formula	space group	case	functional	remark	result	experiment
jacutingaite Pt<sub>2</sub>HgSe<sub>3</sub>	-	-	DFT-HSE06	-	computed band gap 0.00 eV	-
monoclinic gallium aluminum nitride (Ga<sub>3</sub>AlN<sub>4</sub>)	No. 8	+1% (001) biaxial strain	PBE0@PBE	-	computed direct band gap 3.833 eV	Ga3AlN4 (alloy, P63mc): band gap = 3.95 eV (film, 106 nm, 300 K, spectroscopic ellipsometry)
HfF2I2	Cmmm	-0.8% uniaxial strain along [100]	DFT (LDA)	-	computed direct band gap 1.200 eV	-
Sc2GaAlO6	R3	-	DFT-PBEsol	-	E<sub>f</sub> -3.04 eV/atom	-
MnAu	Pm-3m	+1% uniaxial strain along [001], other dimensions held	DFT (LDA)	-	electronic density of states near the Fermi level (within about 0.4 eV) 0.643 states/eV per atom; maximum site-projected spin moment 3.502 Bohr magnetons; E<sub>strained</sub> − E<sub>unstrained</sub> 0.680 meV/atom; applied uniaxial stress (σ > 0 for tension) 1.565 GPa	unstrained MnAu (distorted CsCl type, P4/mmm): ordered moment = 3.5 μB (for Mn)
HfGeSi2O8	Pm	-	MACE-MPA-0 (machine-learned potential)	-	E<sub>f</sub> -2.66 eV/atom	-
C2Si3	R-3m	-	DFT-PBEsol	-	electronic density of states near the Fermi level (within about 0.2 eV) 0.231 states/eV per atom	-
rhombohedral magnesium zinc oxide (MgZnO<sub>2</sub>)	No. 160	+2% (10-10) biaxial strain	PBE0@PBE	-	computed direct band gap 3.923 eV	MgZnO2 (alloy, P63mc): band gap = 4.5 eV (film)
monoclinic gallium aluminum phosphide (Ga<sub>2</sub>AlP<sub>3</sub>)	No. 9	+0.75% uniaxial strain parallel to [001]	DFT-PBEsol	-	atomic volume 20.3 A^3/atom	-
trigonal Bi<sub>6</sub>Te<sub>5</sub>Se	No. 156	-2% (0001) biaxial strain	PBE+D3	doubtful: the k-points may have missed a band edge, or a crossing of bands	computed direct band gap 0.209 eV	-
monoclinic TiSiN<sub>2</sub>O	No. 9	under uniaxial strain of +1% in the [001] direction, other dimensions fixed	HSEsol	-	computed direct band gap 3.724 eV	-
monoclinic cadmium zinc oxide (CdZn<sub>3</sub>O<sub>4</sub>)	No. 8	-	MACE-MPA-0 (machine-learned potential)	without LO-TO splitting	highest optical phonon frequency at Γ 507 cm-1	-
Al3NP2	P3m1	-	DFT-PBEsol	without LO-TO splitting	highest optical phonon frequency at Γ 667 cm-1	-
tetragonal chromium molybdenum oxide (Cr<sub>3</sub>MoO<sub>12</sub>)	No. 107	at a pressure of 6 GPa	DFT-PBEsol	doubtful	atomic volume 12.2 A^3/atom	-
trigonal GaAlNP	No. 156	+2% (0001) biaxial strain	DFT-HSE06	-	computed band gap 0.27 eV	-
tetragonal barium aluminum tantalate (Ba<sub>2</sub>AlTaO<sub>6</sub>)	No. 123	+1% (001) biaxial strain	RPBE	doubtful	m<sub>e</sub>* 0.44 m₀	-